Calculated properties

crystal & symmetry & system & theory & remark & result & experiment \\
\hline
IrRe7Te8Se8Cl32 & P1 & - & HSE06+D3 & the magnetic order is undecided & magnetization M 0.04 Bohr magnetons per atom & - \\
Li6SrMg4Si2Te2Se2 & R-3m & - & r2SCAN & - & clamped-ion permittivity ε∞ computed with the r2SCAN functional 6.86 & - \\
CsDySeS & P63mc & - & HSE06 & 4f levels left out & calculated Eg 2.74 eV & - \\
Mg7FeSi4O16 & P-1 & - & r2SCAN+U & - & G 80 GPa; modulus of elasticity in tension 199 GPa & - \\
LiGdHg7Zn7Se8S8 & Cm & (101) surface & r2SCAN+rVV10 & - & surface energy per unit area 0.50 J/m² & - \\
RbK4Ba3Bi4Hf4O24 & P-43m & - & r2SCAN & - & mass density 7.41 g cm⁻³; E_hull (compound itself excluded from the hull) 20 meV/atom; cohesive energy (E_coh) 5.17 eV atom⁻¹; density of states at the Fermi level 0.37 per eV per atom & - \\
K4Hg2PoSe & Amm2 & - & r2SCAN+rVV10 & - & atomic volume 36.5 Å3/atom & - \\
BeInAl2AsSe4 & P1 & N_Se center & r2SCAN+rVV10, against HSE06's band edges & - & nitrogen acceptor ionization energy 0.50 eV; deepest defect transition level, from the nearer of the VBM and CBM 0.50 eV & - \\
Hg9O2F14 & P-3 & - & r2SCAN+rVV10 & - & compression modulus 89 GPa & - \\
CaGe2O5 & P-1 & - & r2SCAN & - & atomic volume 11.1 Å3/atom & volume = 11.35 Å³/atom (diffraction) \\
HfTa3N6 & P21/m & - & r2SCAN & - & G 150 GPa; modulus of elasticity in tension 386 GPa & - \\
Mn15Si17O48 & P1 & (100) surface plane & r2SCAN+U & may be polar & surface energy per unit area 0.94 J/m² & - \\
InSb2Se & P-1 & - & G0W0@r2SCAN & - & calculated Eg^G₀W₀ 0.99 eV & - \\
Ba2La3ZnS4 & I4/mmm & - & r2SCAN & - & G 25 GPa; modulus of elasticity in tension 65 GPa & - \\
K3GaAs2 & Ibam & - & HSE06+D3 & - & magnetization M 0.00 Bohr magnetons per atom & - \\
Pt2AgAu3 & Amm2 & - & r2SCAN & - & atomic volume 16.7 Å3/atom & - \\
barium fluorogermanate & R-3 & - & r2SCAN+rVV10 & - & magnetization M 0.00 Bohr magnetons per atom & - \\
CaMgCd2Te4 & I-4 & - & r2SCAN & - & E_hull (compound itself excluded from the hull) 93 meV/atom & - \\
Ca2Ta5C6 & R-3m & - & r2SCAN & - & atomic volume 13.3 Å3/atom & - \\
Cu4ZnSi2S7 & Cc & - & HSE06 & - & magnetization M 0.00 Bohr magnetons per atom & - \\
dinickel orthosilicate olivine & - & (010) surface plane & PET-MAD, on structures that it relaxed and DFT didn't & on (010), next to Ni and O & MLIP activation barrier Ea for H2 dissociation from the gas phase at MLIP-optimized geometries 0.57 eV; dissociation barrier of adsorbed H2 (MLIP, on MLIP-relaxed structures) 0.86 eV; ETS for H2 dissociation (relaxed and evaluated with an ML potential) 0.57 eV; E_ads(dissociated H2, adjacent fragments, MLIP//MLIP) 0.29 eV & - \\
Sr3Ge2Sb4 & P21/c & V_Sr⁰ center, μ_Sr at the Sr-rich limit & r2SCAN & - & energy of formation 3.97 eV & - \\
ZnGa6ON6 & P63 & (10-10) surface plane & RPBE & on the GaN side of (10−10), C next to Ga, H to N & RPBE dissociative adsorption energy of CH4 (adjacent fragments) -0.73 eV & - \\
CaCu2ZrO4 & Pbcm & - & r2SCAN & - & calculated Eg 2.52 eV & - \\
ordered Ba1.5Sr1.5BeO4 & P1 & - & an optimally tuned hybrid (PBE-based, with a spin-orbit correction) & - & calculated energy difference ΔEg between the smallest direct and fundamental band gaps using the optimally tuned (OT) hybrid 0.00 eV & - \\
Tc3N & P6322 & - & r2SCAN & - & E_form 0.01 eV atom⁻¹ & - \\
Al5H6C3(PO4)5 & P21 & - & HSE06 & - & atomic volume 13.2 Å3/atom & - \\
Tb3H5Se2 & P63/mmc & V_Tb⁰ center, μ_Tb at the Tb-rich limit & r2SCAN & - & energy of formation 6.60 eV & - \\
Ti4GaGe & Pmma & - & r2SCAN & - & G 76 GPa; modulus of elasticity in tension 192 GPa & - \\
Ca2Ir3Ga & R-3m & - & r2SCAN & - & E_form -0.59 eV atom⁻¹ & - \\
CsNi3In4 & R-3m & - & r2SCAN+rVV10 & - & atomic volume 23.1 Å3/atom & - \\
LiSr2Mg2GaN4 & C2/m & - & r2SCAN & - & atomic volume 13.6 Å3/atom & - \\